Computed values

compound, symmetry, case, measured, method, remark, result
ordered Hf0.5Ti0.5N, #123, "neutral vacancy on the Ti sublattice, 32-atom cell, from the pure elements", -, PET-MAD-S 1.6 (machine-learned potential), -, defect formation enthalpy ΔHf 2.21 eV
LiErO2, I41/amd, -, -, DFT-HSE06, -, largest on-site spin moment 2.955 μ_B
ordered PtGe0.5Si0.5, #6, "Sb substituting for Ge (site 3 of 4), 25% Sb", -, WC, -, electronic DOS in a window of about ±0.4 eV centered on the Fermi energy 0.303 states/eV per atom
gamma-TiCu, P4/nmm, "(001) surface, 5.9 Å film", -, DFT (LDA), -, electronic DOS in a window of about ±0.2 eV centered on the Fermi energy 2.361 states/eV per atom
FeIn2S4 (iron thioindate), #141, -, -, DFT-PBE, -, electronic DOS in a window of about ±0.4 eV centered on the Fermi energy 0.373 states/eV per atom; spin polarisation of the electronic states near the Fermi level -96.84 %; largest on-site spin moment 3.258 μ_B
fcc ruthenium metal(1 1 0), -, 8.0 Å film, -, DFT-PBE, -, electronic DOS in a window of about ±0.2 eV centered on the Fermi energy 1.197 states/eV per atom
ScInAlN3(11-20), #156, 9.4 Å film, -, DFT-PBEsol, -, valence band maximum below the vacuum level 4.24 eV
InGa2SbAs2, #156, "Zn substituting for Ga (next to 1 As and 3 Sb), 1 in 8", -, DFT (LDA), -, lattice parameter a 4.149 angstrom; cell parameter along the c axis 10.32 angstrom; average distance from the dopant site to its 4 nearest neighbors 2.506 angstrom; relative variation of the volume per atom -0.744 %
ScAuGe(11-20), #186, 6.5 Å film, -, r2SCAN+SOC, doubtful: it includes the strain energy of another functional's geometry, surface energy σ 1.46 J/m^2
GaAl2N3, #164, "neutral N self-interstitial, 24-atom cell", "GaAl2N3 (alloy, P63mc): band gap 4.87 eV (film, optical transmittance and reflectance)", DFT-HSE06, -, calculated maximum gap around the Fermi energy 3.257 eV; calculated ε(lowest unoccupied) − ε(highest occupied) 0.000 eV; net spin magnetisation per cell 1 μ_B; largest on-site spin moment 0.227 μ_B
CdMnTe2(11-20), #160, 9.2 Å film, -, vdW-DF2, not the ground state; doubtful: it includes the strain energy of another functional's geometry, surface energy σ 0.36 J/m^2
TaNb3N4, Imm2, -, -, DFT-PBE, -, calculated VBM–CBM gap 0.00 eV